[PET-MAD-S 1.6 (machine-learned potential)] Rb₂ZnGeSe₄ (I-42m): C44 = 11.85 GPa, Poisson's ratio ν_H in the Hill approximation = 0.250, longitudinal acoustic velocity (polycrystalline average) = 3.124 km/s, transverse elastic wave velocity in the polycrystal = 1.803 km/s, elastic Debye temperature θ_D = 195.4 K
[DFT (r2SCAN)] Y₂CN₂O₂ (P-3m1) (remark: doubtful: two programs disagree under PBEsol): c-axis lattice thermal conductivity at 300 K = 6.826 W/(m K)
[PET-OMat-S (machine-learned potential)] NbIrIn (P-62m): C44 = 66.56 GPa, Poisson's ratio ν_H in the Hill approximation = 0.333, longitudinal acoustic velocity (polycrystalline average) = 4.647 km/s, transverse elastic wave velocity in the polycrystal = 2.325 km/s, elastic Debye temperature θ_D = 298.6 K
[hybrid DFT (HSE06)] LiZnP (Cmc2₁): highest Γ-point phonon frequency of the simulation cell = 361.8 cm-1
[DD-r2SCANH] CaPb₂SnTe₄ (P2/m), under uniaxial strain of +1.2% in the [001] direction: calculated band-gap energy = 0.9 eV
[DFT (LDA)] TiRhCu2 (P4/nmm): atomic volume = 13 A^3/atom
[PET-OMat-S (machine-learned potential)] AlB4N5 (Imm2), at 12 GPa: atomic volume = 7 A^3/atom
[hybrid DFT (HSE06)] scheelite LuVO₄, (110) plane strained biaxially by +1.2%: calculated minimum direct band gap = 4.114 eV; vs observed: unstrained LuVO4 (I41/amd): band gap 3.87 eV (luminescence excitation spectra)